Compound, Symmetry, Case, Theory, Remark, Result, experiment
hexagonal diamond silicon, -, +1.5% (10-10) biaxial strain, PBEsol, -, Hill-averaged shear modulus GH 60.37 GPa; VRH-averaged elastic modulus E 146.3 GPa; E_strain 5.852 meV per atom; ⟨σ∥⟩ (tension positive) 3.067 GPa; Poisson's ratio νH in the Hill approximation 0.211; polycrystalline longitudinal elastic wave velocity vl 8.508 km s⁻¹, "unstrained Si (Fd-3m): shear modulus 67 GPa (polycrystal, 298 K), Young's modulus 170 GPa (single crystal, LSI chip), longitudinal speed of sound 8.43 km/s (approximate); unstrained Si (phase not stated): Poisson's ratio 0.22 (isotropic average)"
Ga2Ti, "P6/mmm, no. 191", -, PBEsol, -, atomic volume 15 Å³ per atom, -
ordered Sc0.5In0.5N, "P4/mmm, no. 123", P = 6 GPa, LDA, -, atomic volume 11 Å³ per atom, -
titanium orthosilicate, "Cmmm, no. 65", -, PBE, without LO-TO splitting, highest-frequency Γ mode without LO–TO splitting 827 1/cm, -
ordered Mg0.5Zn0.5O, "P-6m2, no. 187", uniaxial strain ε = -2% along [1-100], PBEsol, without LO-TO splitting, highest-frequency Γ mode without LO–TO splitting 522 1/cm, -
ordered Ga0.75Al0.25P, "P-4m2, no. 115", -, PET-OMAD-S (machine-learned potential), -, atomic volume 20 Å³ per atom, -
rock-salt tin(II) sulfide, "Fm-3m, no. 225", -, PBEsol, without LO-TO splitting, highest-frequency Γ mode without LO–TO splitting 39 1/cm, -
ordered Mo0.25W0.75, "Fm-3m, no. 225", -, LAK, -, density of electronic states g(E) within roughly 0.4 eV on either side of the Fermi level 0.415 states/eV per atom; ΔH_mix from the Im-3m end members Mo and W -3.070 meV per atom, -
lutetium niobate, "I4_1/amd, no. 141", -, PBE0, -, calculated Eg^dir 6.362 eV, -
AgMo3, "P4/mmm, no. 123", -, PBEsol, -, calculated density 10.47 g/cm^3; mean NN distance 2.628 Å; cell length a 2.628 Å; lattice constant c 9.084 Å; average nearest-neighbor distance at the 12-coordinate Mo site 2.832 Å, -
gamma-molybdenum monocarbide, -, P = 2.5 GPa, PBE, -, lowest Γ-point phonon frequency excluding acoustic modes (imaginary reported as negative) 530.9 1/cm, -
Zr2Si, I4/mcm, -, LDA, -, density of electronic states g(E) within roughly 0.2 eV on either side of the Fermi level 0.511 states/eV per atom, -
Ba3MgS4, Pm-3m, -, PBEsol, doubtful, average ε∞ 5.878; long-wavelength refractive index n∞ averaged over polarisation directions 2.424, -
antiperovskite Ca3NBi, Pm-3m, -, PBEsol, -, mh* (harmonic average over directions) 0.104 m_e; Hill-averaged shear modulus GH 50.86 GPa; VRH-averaged elastic modulus E 118.5 GPa; elastic stiffness coefficient c11 125.9 GPa; elastic stiffness coefficient c12 25.62 GPa; elastic stiffness coefficient c44 51.35 GPa, -
chalcopyrite zinc tin antimonide, -, -, HSE06+D3(BJ), -, calculated Eg^dir 0.577 eV, band gap 0.4 eV (chalcopyrite)
Si3NbN4, "Pm-3m, no. 221", -, PET-OMat-S (machine-learned potential), -, "polycrystalline longitudinal elastic wave velocity vl 7.276 km s⁻¹; speed of sound (shear waves, polycrystal) 3.559 km s⁻¹; Debye characteristic temperature from elastic data 549.0 K", -
α′-Ag3In, Pm-3m, -, revPBE, -, atomic volume 20 Å³ per atom, volume 17.79 Å³/atom (diffraction)
PtSb, "P6_3/mmc, no. 194", using the NiSb cell parameters, PBEsol, -, mean NN distance 2.564 Å; average nearest-neighbor distance at the 8-coordinate Pt site 2.578 Å, -
Al4AsBi3, "P-4m2, no. 115", using the Al4AsSb3 cell parameters, PBE0, -, calculated Eg^dir 1.542 eV, -
disodium oxide, "Fm-3m, no. 225", -, PBEsol, -, atomic volume 14 Å³ per atom, volume 14.25 Å³/atom (diffraction)
LaAl2Ge2, P-3m1, -, MACE-MPA-0 (machine-learned potential), -, atomic volume 23 Å³ per atom, volume 22.43 Å³/atom (diffraction)
ordered Ge0.75Si0.25, "P-4m2, no. 115", -3% (001) biaxial strain, vdW-DF-cx, -, atomic volume 22 Å³ per atom, -
Sn2Pb, "Fm-3m, no. 225", -, PBE+SOC, -, density of electronic states g(E) within roughly 0.2 eV on either side of the Fermi level 0.416 states/eV per atom, -
platinum, -, -, EAM (force field), -, Hill-averaged shear modulus GH 62.15 GPa; VRH-averaged elastic modulus E 173.6 GPa; elastic stiffness coefficient c11 341.9 GPa; elastic stiffness coefficient c12 250.1 GPa; elastic stiffness coefficient c44 76.11 GPa; Poisson's ratio νH in the Hill approximation 0.397, "shear modulus 61 GPa (polycrystal, 291 K, pure, cast), Young's modulus 168 GPa (293 K), C11 348.7 GPa (single crystal, 300 K, inelastic X-ray scattering), C12 250.7 GPa (single crystal, 300 K), C44 76 GPa (fcc), Poisson's ratio 0.39 (298 K)"
ZnCsPS4, "I-4, no. 82", -, PBE, doubtful, mh* (harmonic average over directions) 1.390 m_e, -
CaCu5, P6/mmm, on the lattice of CaPd5, r²SCAN, -, product of resistivity and electron mean free path along the c direction 7.247 10⁻¹⁶ Ω m², -
ScZr3N4, "Pm-3m, no. 221", -, PET-OMAD-S (machine-learned potential), -, atomic volume 12 Å³ per atom, -
AlTiN, "I-4m2, no. 119", -, PBEsol, -, E_form -0.9 eV per atom, -
rorisite (CaFCl), P4/nmm, -1.5% biaxial strain in the (001) plane, optB88-vdW, -, E_strain 2.296 meV per atom; ⟨σ∥⟩ (tension positive) -1.476 GPa, -
elemental silver, -, strained +4.5% in shear between [001] and [110], PBEsol, -, mean NN distance 2.820 Å; minimum first-shell coordination distance d_min of Ag 2.820 Å; longest Ag bond length in the first coordination shell 2.911 Å, -
Sn3SiC4, P-43m, -, PBEsol, -, electron band mass 0.72 m_e, -
pyrite-type iron ditelluride, -, -, PBEsol, -, calculated energy band gap 0.0 eV, FeTe2 (Pnnm): band gap 0.35 eV (electrical transport)